{"compound": "Ag3Cd2BiO6", "space_group": "C2/m", "system": "biaxial ε_∥ = -3%, (010) plane", "method": "DFT-PBEsol", "density of states within about 0.4 eV of the Fermi level [states/eV per atom]": 0.224, "energy relative to the unstrained cell [meV/atom]": 18.20, "mean in-plane stress, positive in tension [GPa]": -6.311}
{"compound": "V3Se2", "space_group": "I4/mmm", "method": "r²SCAN+rVV10", "density of states within about 0.2 eV of the Fermi level [states/eV per atom]": 0.605}
{"compound": "Ba4MgZn3Ge4", "space_group": "I-42m", "method": "DFT-PBEsol", "volume [Å³/atom]": 26}
{"compound": "Ag2ZnO4", "space_group": "I41/a", "system": "with the lattice vectors of Ag2CdO4", "method": "DFT-r2SCAN", "mean distance to the nearest neighbour [Å]": 2.044, "mean distance from the Zn site to its 8 nearest neighbours [Å]": 2.414}
{"compound": "Sb2SO6", "space_group": "C2/c", "system": "biaxial ε_∥ = -2.25%, (010) plane", "method": "DFT-r2SCAN", "energy relative to the unstrained cell [meV/atom]": 2.487, "mean in-plane stress, positive in tension [GPa]": -1.285}
{"compound": "AgAuZnGeSe4", "space_group": "I-4", "method": "DFT-HSE06", "hole mass (harmonic mean over directions) [m_e]": 0.209}
{"compound": "Rh10ZnCd", "space_group": "I4/mmm", "method": "PET-OMat-S (machine-learned potential)", "shear modulus (Hill average) [GPa]": 99.33, "Young's modulus (Hill average) [GPa]": 256.1, "highest zone-centre vibration of the computed cell [cm⁻¹]": 218.5, "energy of mixing from Rh5Zn and Rh5Cd in the P4/mmm structure [meV/atom]": 9.843, "Poisson's ratio (Hill average)": 0.289, "longitudinal speed of sound in a polycrystal [km/s]": 5.398}
{"compound": "MgY2Ag", "space_group": "P4/mmm", "method": "DFT-r2SCAN", "lattice constant a [Å]": 3.718, "lattice constant c [Å]": 7.413, "density [g/cm³]": 5.022, "mean distance to the nearest neighbour [Å]": 3.186}
{"compound": "Be2MgCdSe4", "space_group": "I-4", "method": "DFT (LDA)", "calculated smallest direct gap [eV]": 2.342}
{"compound": "Al4PAs3", "space_group": "Amm2", "method": "DFT-r2SCAN", "longest distance from As to its first shell of neighbours [Å]": 2.461}
{"compound": "monoclinic hafnium oxide", "space_group": "P21/c", "system": "sheared by +2.25% between the [001] and [010] axes", "method": "BLYP", "calculated smallest direct gap [eV]": 4.269, "measured": "unstrained HfO2 (monoclinic, P21/c): smallest direct gap = 5.61 eV (powder, 300 K, diffuse reflectance)"}
{"compound": "La2YLuO6", "space_group": "P21/c", "method": "optB86b-vdW", "remark": "doubtful: it includes the strain energy of another functional's geometry", "energy of formation [eV/atom]": -3.7}
{"compound": "HgZnSe2", "space_group": "Cm", "method": "evGW@r²SCAN", "calculated band gap [eV]": 0.9}
{"compound": "Ga2AlPSb2", "space_group": "P3m1", "system": "biaxial ε_∥ = +1%, (10-10) plane", "method": "PET-OMat-S (machine-learned potential)", "remark": "without LO-TO splitting", "top optical phonon [cm-1]": 326}
{"compound": "TiRh5", "space_group": "Cmmm", "system": "under uniaxial strain of +2% in the [001] direction", "method": "PET-MAD-S 1.6 (machine-learned potential)", "remark": "without LO-TO splitting", "top optical phonon [cm-1]": 245}
{"compound": "In2Al5As4P3", "space_group": "R3m", "system": "biaxial ε_∥ = -0.5%, (0001) plane", "method": "DFT-r2SCAN", "lowest optical phonon at the zone centre (negative if imaginary) [cm⁻¹]": 35.27, "mean electronic relative permittivity": 8.470, "long-wavelength refractive index (mean over directions)": 2.910}
{"compound": "ScLiGa2", "space_group": "R-3m", "method": "DFT-r2SCAN", "density of states within about 0.2 eV of the Fermi level [states/eV per atom]": 0.308, "mean Fermi velocity [10⁵ m/s]": 5.353, "Drude plasma energy (mean over directions) [eV]": 3.904, "Drude plasma energy (in the basal plane) [eV]": 3.763, "Drude plasma energy (along c) [eV]": 4.171, "resistivity times mean free path, ρλ (mean over directions) [10⁻¹⁶ Ω m²]": 19.36}
{"compound": "Pt4I3Br5", "space_group": "P1", "method": "DFT-HSE06", "remark": "doubtful: it includes the strain energy of another functional's geometry", "energy of mixing from PtI2 and PtBr2 in the P21/c structure [meV/atom]": 7.980}
{"compound": "Bi2O2S (bismuth oxysulfide)", "space_group": "Pnnm", "system": "under uniaxial strain of +1% in the [001] direction", "method": "DFT-HSE06", "remark": "without LO-TO splitting", "top optical phonon [cm-1]": 562}
{"compound": "Mg5ZnO6", "space_group": "P4/mmm", "system": "biaxial ε_∥ = +2%, (001) plane", "method": "DFT (LDA)", "calculated smallest direct gap [eV]": 3.618}
{"compound": "GaAlPSb", "space_group": "P-4m2", "method": "r²SCAN+D3(BJ)", "calculated band gap [eV]": 0.7}
{"compound": "LuAgS2", "space_group": "C2", "method": "DFT-r2SCAN", "density [g/cm³]": 6.761, "mean distance to the nearest neighbour [Å]": 2.630, "lattice constant a [Å]": 6.684, "lattice constant b [Å]": 3.951, "lattice constant c [Å]": 6.545, "β of the conventional cell [°]": 99.55}
{"compound": "Ta5V", "space_group": "P4/mmm", "system": "under uniaxial strain of +1.5% in the [110] direction", "method": "PET-OMat-S (machine-learned potential)", "lowest optical phonon at the zone centre (negative if imaginary) [cm⁻¹]": 45.43}
{"compound": "Ta4AlW5", "space_group": "P4/mmm", "method": "DFT-r2SCAN", "volume [Å³/atom]": 17}
{"compound": "Cs2K2ZnBi2", "space_group": "R-3m", "method": "SOGGA", "elastic Debye temperature [K]": 105.5}
{"compound": "CsRbNa2Ti2O6", "space_group": "Amm2", "system": "under uniaxial strain of +2.4% in the [100] direction", "method": "DFT-PBEsol", "lowest optical phonon at the zone centre (negative if imaginary) [cm⁻¹]": 35.12, "mean electronic relative permittivity": 3.559, "long-wavelength refractive index (mean over directions)": 1.887}
{"compound": "Cs2KCl3", "space_group": "P-3m1", "method": "MS0", "calculated smallest direct gap [eV]": 5.697}
{"compound": "CuNbO3", "space_group": "C2/m", "system": "biaxial ε_∥ = +3%, (100) plane", "method": "DFT-PBEsol", "lowest optical phonon at the zone centre (negative if imaginary) [cm⁻¹]": 39.35}
{"compound": "VInPF6", "space_group": "P3", "method": "mBJ", "largest spin moment on one atom [μB]": 2.767}
{"compound": "Nb2Ru6B", "space_group": "Fm-3m", "method": "SevenNet-0 (machine-learned potential)", "volume [Å³/atom]": 14}
{"compound": "MoAl", "space_group": "Fd-3m", "method": "DFT (LDA)", "lowest optical phonon at the zone centre (negative if imaginary) [cm⁻¹]": 193.7}
{"compound": "CsNaZn2Sb2", "space_group": "P-3m1", "method": "LAK", "remark": "doubtful: it includes the strain energy of another functional's geometry", "energy of formation [eV/atom]": -0.5}